## Np in P4/nmm, +3% biaxial strain in the (001) plane
r2SCAN results
cell volume per atom: 19 Å3/atom
expt.: unstrained Np (Pnma): volume 19.22 Å³/atom (diffraction)

## YUO4 in P4/mmm
MACE-MPA-0 (machine-learned potential) results
cell volume per atom: 13 Å3/atom

## Ga2Al4N3P3 in Cm
PET-OMAD-S (machine-learned potential) results
cell volume per atom: 15 Å3/atom

## Cd2SnS2Te in P-3m1
PBEsol results
cell volume per atom: 23 Å3/atom

## CaIn2CdCl6 in R3
PET-OMAD-S (machine-learned potential) results
cell volume per atom: 28 Å3/atom

## Li4RhO4 in I4/m
r2SCAN results
cell volume per atom: 10 Å3/atom

## Hf3Ta2WN6 in P3m1, uniaxial strain ∥ [11-20]: +1.5%
r2SCAN results
cell volume per atom: 11 Å3/atom

## PtCoCu2Al6 in P3m1
r2SCAN results
cell volume per atom: 15 Å3/atom

## RbTlZn2P2 in P-3m1
PET-OMat-S (machine-learned potential) results
cell volume per atom: 26 Å3/atom

## Ti4CuAl in P4/mmm, +1.5% biaxial strain in the (110) plane
r2SCAN results
cell volume per atom: 16 Å3/atom

## RhLi7 in Fm-3m
PBEsol results
cell volume per atom: 15 Å3/atom

## ScB3N4 in P-43m, P-42m atomic arrangement
PET-OMat-S (machine-learned potential) results
cell volume per atom: 8 Å3/atom

## Rb2CoF4 in I4/mmm, magnetic ordering: ferromagnetic
PBEsol results
cell volume per atom: 16 Å3/atom

## AsS in C2/c, pressure: 1.5 GPa
r²SCAN+D3(BJ) results
cell volume per atom: 23 Å3/atom
expt.: AsS (C2/c) at ambient pressure: volume 25.21 Å³/atom (diffraction)

## CrAs2 in Pnn2, pressure: 2.5 GPa
N12 results
cell volume per atom: 16 Å3/atom

## Ba2ScSnO6 in P4/mmm, P4/mmm ordering, 67% unlike pairs
r2SCAN results
cell volume per atom: 14 Å3/atom

## CaMg2MnSe4 in Fmmm
r2SCAN results
cell volume per atom: 22 Å3/atom

## Pb3STeSe in C2/m, (100) biaxial strain, ε = +1.2%
MACE-MPA-0 (machine-learned potential) results
cell volume per atom: 31 Å3/atom

## Y4AlSb5 in I4/m
r2SCAN results
cell volume per atom: 29 Å3/atom

## Mo2O2ICl7 in P1, pressure: 0.5 GPa
rev-vdW-DF2 results
cell volume per atom: 23 Å3/atom

## CdMg5SSe5 in P3m1
r2SCAN results
cell volume per atom: 26 Å3/atom

## SnGeSSe3 in P21/m, +1.5% biaxial strain in the (100) plane
optPBE-vdW results
cell volume per atom: 26 Å3/atom

## Ge4Sn4S2Te5Se in P2/m, -1.5% biaxial strain in the (001) plane
PET-OMAD-S (machine-learned potential) results
cell volume per atom: 25 Å3/atom

## Sc3Ag2Cu in P-3m1
BLYP results
cell volume per atom: 20 Å3/atom

## CH5NS2 in Pc, pressure: 4 GPa
r²SCAN+D3(BJ) results
cell volume per atom: 11 Å3/atom

## Ba6Au3Sb2As in C2/m, Immm atomic arrangement
HSE06 results
cell volume per atom: 34 Å3/atom

## As in R-3m
HSE06+D3(BJ) results
cell volume per atom: 21 Å3/atom
expt.: As (Cmce): volume 22.13 Å³/atom (diffraction)

## Ba2BiSbO6 in Cm
r2SCAN results
cell volume per atom: 16 Å3/atom
expt.: Ba2BiSbO6 (R-3): volume 15.66 Å³/atom (diffraction)

## Cu2SiSe2S in Cmc21
r2SCAN results
cell volume per atom: 19 Å3/atom

## PdSn3 in Pmmn, (001) biaxial strain, ε = +0.5%
MACE-MPA-0 (machine-learned potential) results
cell volume per atom: 24 Å3/atom
expt.: unstrained PdSn3 (Cmce): volume 22.45 Å³/atom (diffraction)

## monoclinic Cu2SiS3
PET-OMat-S+D3(BJ) (machine-learned potential) results
cell volume per atom: 17 Å3/atom

## SrCdTi2N4 in P4mm
MACE-MPA-0+D3(BJ) (machine-learned potential) results
cell volume per atom: 14 Å3/atom